Calculated properties

Formula & Space group & Case & experiment & Method & Remark & Maximum zone-center phonon frequency (no LO-TO splitting) [cm^-1] \\
\hline
CdPd5As & P4/mmm, No. 123 & - & - & PBEsol & without LO-TO splitting & 241 \\
ScTeH & P-6m2, No. 187 & - & - & HSE06 & without LO-TO splitting & 801 \\
Tl2Ga2AlAs5 & R3m, No. 160 & on the lattice of Tl2Ga2AlSb5 & - & PBEsol & without LO-TO splitting & 278 \\
RbK2H2F & I4/mmm, No. 139 & - & - & PET-MAD-S 1.6 (machine-learned potential) & without LO-TO splitting & 760 \\
Rb2HfCl2I4 & C2/m, No. 12 & +0.5% uniaxial strain along [100] & - & HSE06 & without LO-TO splitting & 289 \\
xenon(II) fluoride & I4/mmm, No. 139 & - & - & rVV10 & without LO-TO splitting & 451 \\
CaLiZrIn & F-43m, No. 216 & - & - & SevenNet-l3i5 (machine-learned potential) & without LO-TO splitting & 233 \\
L12 TiIr3 & Pm-3m, No. 221 & - & - & LDA & without LO-TO splitting & 218 \\
gallium(II) oxide & I4/mmm, No. 139 & - & - & PBEsol & without LO-TO splitting & 573 \\
La3YAs4 & Cmmm, No. 65 & - & - & MACE-MPA-0 (machine-learned potential) & without LO-TO splitting & 172 \\
TiSi & P4/mmm & - & - & GAM & without LO-TO splitting & 443 \\
TaNbMoP3 & R3, No. 146 & - & - & PET-OMAD-S (machine-learned potential) & without LO-TO splitting & 388 \\
Hg2InAlBr4 & P1, No. 1 & on the lattice of Hg2InAlCl4 & - & PBEsol & without LO-TO splitting & 405 \\
ScGeTe3 & P-31m, No. 162 & - & - & PET-OMat-S+D3(BJ) (machine-learned potential) & without LO-TO splitting & 292 \\
Nb4Rh4Ga2BiSb & I-4, No. 82 & - & - & B3LYP & without LO-TO splitting & 237 \\
RbAgZnS2 & C2/c & - & - & PET-OMat-S+D3(BJ) (machine-learned potential) & without LO-TO splitting & 332 \\
Ga3AlPAs3 & Pmm2, No. 25 & +1% biaxial strain in the (001) plane & - & r2SCAN+D4 & without LO-TO splitting & 419 \\
Ta3Li2 & I4/mmm & on the lattice of Ta3Cu2 & - & r2SCAN & without LO-TO splitting & 479 \\
ZrRhNiCu & Pmmm & +4.5% uniaxial strain along [001] & - & PBEsol & without LO-TO splitting & 231 \\
KAgSnF6 & P312, No. 149 & - & - & BLYP & without LO-TO splitting & 491 \\
Ga5Al2P3Sb4 & R3m & +3% biaxial strain in the (0001) plane & - & r2SCAN & without LO-TO splitting & 433 \\
CaHfSb & P4/nmm, No. 129 & - & - & PBEsol & without LO-TO splitting & 198 \\
SrMo2Si2C & P4/mmm & - & - & SOGGA11 & without LO-TO splitting & 504 \\
NiAu2Cu & Pmmm, No. 47 & - & - & MACE-MPA-0 (machine-learned potential) & without LO-TO splitting & 191 \\
TiTaMnNi & F-43m, No. 216 & +0.5% biaxial strain in the (001) plane & - & PBEsol & without LO-TO splitting & 261 \\
Sc2InAlN4 & R3m, No. 160 & - & - & MACE-MPA-0 (machine-learned potential) & without LO-TO splitting & 637 \\
K2HOCl & P21/m & - & - & r2SCAN & without LO-TO splitting & 3776 \\
V9Ti2Re & Cmmm, No. 65 & +1% biaxial strain in the (010) plane & - & PBEsol & without LO-TO splitting & 269 \\
rock-salt cadmium monosulfide & Fm-3m, No. 225 & +1% biaxial strain in the (110) plane & CdS (F-43m): highest zone-centre phonon = 246 cm⁻¹ (film, 4.1 nm, 100 K, in situ resonant Raman) & MACE-MPA-0 (machine-learned potential) & without LO-TO splitting & 124 \\
ZnSiAsSb & Cc, No. 9 & - & - & PBEsol & without LO-TO splitting & 369 \\
Ta9Sn2Pb & C2/m, No. 12 & -1.2% biaxial strain in the (100) plane & - & PBEsol & without LO-TO splitting & 212 \\
rock-salt VC & Fm-3m & +1.12% shear strain between [110] and [001] & - & PET-OMat-S (machine-learned potential) & without LO-TO splitting & 565 \\